Computed values

GGA-PBE run on AlN, (11-20)-oriented film, approx. thickness 11 Å, In instead of the outermost Al finished: electron affinity (EA) = 3.8 eV
GGA-PBEsol run on C2MoW (Pmm2) finished: a-axis length = 2.817 Å, b-axis length = 2.895 Å, c = 5.014 Å
SCAN run on Si4Ge3C (P-43m) finished: density of states within about 0.4 eV of the Fermi energy = 0.058 states/eV per atom, energy of mixing ΔE_mix (reference states: SiGe and SiC, both in space group F-43m) = 279.1 meV per atom
GGA-PBEsol run on Ti2S3O (Amm2) finished: atomic volume = 16 A^3/atom
HSE06@PBE run on SnO2 (P3221), (0001) surface, 6.4 Å film finished: calculated band gap = 2.9 eV; vs experiment: bulk SnO2 (P42/mnm): band gap = 3.5 eV (approximate)
PET-MAD-S 1.6 (machine-learned potential) run on MoN4TaW2(11-20) (P3m1), film thickness 5.7 Å finished: surface energy σ = 2.4 J/m^2
r2SCAN+D3(BJ)-ATM run on 1T-HfS2 finished: atomic volume = 23 A^3/atom
revPBE run on α-PbO2-type GeO2 (Pbcn), (100) surface, 8.8 Å film finished: ionization potential (IP) = 8.2 eV
LDA run on Al4CdO8Zn (F-43m) finished: atomic volume = 10 A^3/atom
PBE0 run on MoSeTe (P63mc), sheet, 1 layer finished: calculated band gap = 2.4 eV
GGA-PBE run on CuAl5, (001) film, about 13 Å thick ({111} on the underlying cubic axes), with Mg for the outermost Al (remark: doubtful) finished: density of states within about 0.2 eV of the Fermi energy = 0.361 states/eV per atom
TPSS run on HfN3Ti2 (P-3m1), Ti_Hf (q = 0) defect, 24-atom simulation cell finished: density of states within about 0.4 eV of the Fermi energy = 0.391 states/eV per atom
vdW-DF-cx run on BiSb5Te9 (Cm), sheet, 1 layer (remark: doubtful: it includes the strain energy of another functional's geometry) finished: formation energy per atom = -0.1 eV/atom
GGA-PBE run on CGeSi2 (P3m1), N_C defect (site 1 of 2), 1 out of 8 finished: substitutional energy = 0.0 eV
LDA run on KBi2 (Fd-3m), Ag substituting for Bi, 1 in 16 (remark: doubtful: the k-mesh, or the interpolation on it, may be too coarse) finished: substitutional energy = 0.7 eV
r2SCAN+rVV10 run on SSeTi (P3m1) finished: density of states within about 0.4 eV of the Fermi energy = 0.210 states/eV per atom
GGA-PBEsol run on K2MnS2 (Ibam) finished: a-axis length = 6.787 Å, b-axis length = 12.51 Å, c = 6.174 Å; vs experiment: a = 6.932, b = 12.636, c = 6.179 Å (diffraction, on the paper's own axes)
PET-MAD-S 1.6 (machine-learned potential) run on Si5C7 (P1) finished: polycrystalline transverse sound velocity = 6.657 km/s, Debye temperature derived from elastic moduli = 1041 K
SCAN run on GeSi2 (P3m1), Mg_Si defect (next to 4 Si), 1 out of 16 finished: calculated width of the largest electronic gap close to E_F = 0.241 eV, calculated energy of the lowest unoccupied state relative to the highest occupied state = 0.000 eV
GGA-PBEsol run on PbF2 (Fm-3m), (111) surface, 17.0 Å film finished: surface energy σ = 0.2 J/m^2
GGA-PBEsol run on CoNiSi2, (110)-oriented film, t_film ≈ 9 Å, surface ∥ parent {110}_tet, Au replacing the outermost Co finished: density of states within about 0.2 eV of the Fermi energy = 0.280 states/eV per atom
GGA-PBEsol run on D022 Al3Ti(1 0 0) (I4/mmm), film thickness 3.8 Å finished: density of states within about 0.2 eV of the Fermi energy = 1.065 states/eV per atom
SevenNet-l3i5 (machine-learned potential) run on MgO6Zn5 (R3), V_O (q = 0) defect (site 4 of 4), 24-atom cell, chemical potentials of the pure elements finished: formation enthalpy = 4.5 eV
GGA-PBE run on MoSi6Ti2 (C222) finished: atomic volume = 14 A^3/atom